Computed values

Crystal, Symmetry, Case, Method, Remark, ω_max(Γ) [cm⁻¹], lab value
KAgSe, No. 129, [001]–[110] shear strain: +1.8%, GGA-PBEsol, without LO-TO splitting, 149, -
MgPb₂SnS₄, No. 10, "uniaxial strain ∥ [100]: +2.4%, transverse dimensions constant", GGA-PBEsol, without LO-TO splitting, 239, -
ordered Sn₀.₃₇₅Ge₀.₂₅Si₀.₃₇₅, No. 156, P = 1.5 GPa, GGA-PBEsol, without LO-TO splitting, 373, -
MgCdZn4Se2Te4, C222, +1.2% shear strain between [100] and [010], r²SCAN, without LO-TO splitting, 288, -
SiBr₂Cl, No. 12, P = 1 GPa, LDA, without LO-TO splitting, 595, -
CsNaLiTaS₄, No. 82, P = 3 GPa, r²SCAN, without LO-TO splitting, 448, -
MgZnCd₅Te₇, No. 8, -, GGA-PBEsol, without LO-TO splitting, 253, -
Ca₂YS₃, No. 164, +1.5% [0001] uniaxial strain, r²SCAN, without LO-TO splitting, 306, -
Ta₂Se₃, No. 11, "under biaxial strain of -3% in the (010) plane, other dimensions fixed", GGA-PBEsol, without LO-TO splitting, 298, -
InAlSe2, C2/c, -, PET-OMAD-S (machine-learned potential), without LO-TO splitting, 401, -
Al₃BN₂P₂, No. 115, -, optB88-vdW, without LO-TO splitting, 705, -
β-mercury sulfide, -, +0.5% [001] uniaxial strain, BLYP, without LO-TO splitting, 135, "HgS (F-43m): highest zone-centre phonon = 177 cm⁻¹ (film, optical spectra)"
Ga₃Al₃P₂Sb₄, No. 156, -1.5% [112̄0] uniaxial strain, r²SCAN, without LO-TO splitting, 421, -
Ti₄NbC₄, No. 87, -, GFN1-xTB (tight binding), without LO-TO splitting, 594, -
CuAl₂Se₃Br, No. 8, at the lattice parameters of CuAl₂Se₃I, GGA-PBEsol, without LO-TO splitting, 390, -
LaGd₂In₃, No. 123, -, PET-OMat-S (machine-learned potential), doubtful: it relaxed to a cell whose proportions differ from the given one's by over 8%; without LO-TO splitting, 117, -
Zn₃Cu, No. 139, -, r²SCAN, without LO-TO splitting, 212, -
LuZr3N4, Cmmm, -, GGA-PBEsol, without LO-TO splitting, 550, -
germanium disulfide, No. 122, "(001) biaxial strain, ε = -1.5%", GGA-PBEsol, without LO-TO splitting, 402, -
ordered In₀.₅Al₀.₅P₀.₂₅As₀.₇₅, No. 160, [11̄00]–[112̄0] shear strain: +1.12%, HSE, without LO-TO splitting, 375, -
Na2CsNbO4, I-42m, -3% biaxial strain in the (001) plane, HISS, without LO-TO splitting, 865, -
rock-salt InSe, Fm-3m, +2.25% biaxial strain in the (001) plane, PET-OMAD-S (machine-learned potential), without LO-TO splitting, 125, "unstrained InSe (gamma (layered), R3m): highest zone-centre phonon = 227 cm⁻¹ (Raman)"
MgAu₂Sn, No. 123, -, PET-OMAD-S (machine-learned potential), without LO-TO splitting, 206, -
Ga4C3, R-3m, -, MACE-MPA-0 (machine-learned potential), without LO-TO splitting, 532, -